CaBi2Te4 in R-3m by rev-vdW-DF2 → atomic volume 34.9 Å^3/atom
GdMg₄Rh₅ in P4/m, tetragonal by r2SCAN meta-GGA → atomic volume 15.8 Å^3/atom
BaLuScO4 in C2/m by DFT (PBEsol) → atomic volume 14.0 Å^3/atom
BaHgO2 in P63/mmc by r2SCAN meta-GGA → atomic volume 23.1 Å^3/atom; vs measured: BaHgO2 (P6322): volume = 20.59 Å³/atom (diffraction)
TiRuAs in Pnma by r2SCAN meta-GGA → atomic volume 14.9 Å^3/atom
IrAu3Zn5 in I4mm by r2SCAN meta-GGA → atomic volume 15.0 Å^3/atom
Fe3Co3RhAs in R-3m by r2SCAN meta-GGA → atomic volume 12.3 Å^3/atom
LiAu₂As in C2, monoclinic by r2SCAN meta-GGA → atomic volume 19.7 Å^3/atom
NaCaSiO3(OH) in P21 by r2SCAN+rVV10 → atomic volume 11.5 Å^3/atom; vs measured: volume = 11.62 Å³/atom (diffraction)
InF3 in R-3c by PBE0 → atomic volume 16.4 Å^3/atom; vs measured: volume = 15.19 Å³/atom (diffraction)
Ba3Lu4O9 in R3 by HSE06 hybrid DFT → atomic volume 16.2 Å^3/atom; vs measured: volume = 16.24 Å³/atom (diffraction)
InF in Fm3̄m, cubic by DFT (PBE) → atomic volume 21.8 Å^3/atom
Pd₂SiS₄ in P4/nmm, tetragonal by r2SCAN+rVV10 → atomic volume 22.2 Å^3/atom
Sr₃V₂W₂O₁₂ in P4/mmm, tetragonal by r2SCAN+U → atomic volume 12.3 Å^3/atom
SiAs2 in P-3 by r2SCAN+rVV10 → atomic volume 22.2 Å^3/atom; vs measured: SiAs2 (Pa-3): volume = 18.21 Å³/atom (diffraction)
Hf₂ZrGeO₈ in I4̄2m, tetragonal by r2SCAN meta-GGA → atomic volume 10.9 Å^3/atom
Y₂Au₂InBi in I4̄2d, tetragonal by DFT (PBE) → atomic volume 26.5 Å^3/atom
wurtz-stannite AgCd₂GaS₄ by r2SCAN meta-GGA → atomic volume 23.5 Å^3/atom; vs measured: volume = 23.30 Å³/atom (293 K, diffraction)
Cs₂CuO₃ in C2/c, monoclinic by r2SCAN+rVV10 → atomic volume 23.3 Å^3/atom
KNa₂Cu₃P₂ in R3̄m, rhombohedral by r2SCAN meta-GGA → atomic volume 19.4 Å^3/atom
LiCaH₃ in R3̄c, rhombohedral by r2SCAN+rVV10 → atomic volume 9.6 Å^3/atom
YBi3Se3S3 in C2/m by r2SCAN+rVV10 → atomic volume 27.8 Å^3/atom
RbF in Amm2 by r2SCAN+rVV10 → atomic volume 19.7 Å^3/atom; vs measured: RbF (Fm-3m): volume = 22.43 Å³/atom (diffraction)
LiFe₂O₃ in P1̄, triclinic by HSE06 hybrid DFT → atomic volume 9.1 Å^3/atom
KLiFe2O4 in R3 by r2SCAN meta-GGA → atomic volume 15.0 Å^3/atom
Sr₃Sc₂O₅I₂ in I4/mmm, tetragonal by r2SCAN+rVV10 → atomic volume 19.6 Å^3/atom
LuBiO₂Se in Cmcm, orthorhombic by r2SCAN+rVV10 → atomic volume 17.3 Å^3/atom
Pb₂Bi₂O₄S in Cmmm, orthorhombic by rev-vdW-DF2 → atomic volume 21.8 Å^3/atom
LiMgCuGe in F4̄3m, cubic by DFT (PBE) → atomic volume 15.2 Å^3/atom
half-Heusler LuPtSb by r2SCAN+rVV10 → atomic volume 22.5 Å^3/atom
ErRh2Si in I41/amd, no spin by DFT (PBE) → atomic volume 17.6 Å^3/atom
Li₃LaAs₂ in P3̄m1, trigonal by r2SCAN meta-GGA → atomic volume 19.3 Å^3/atom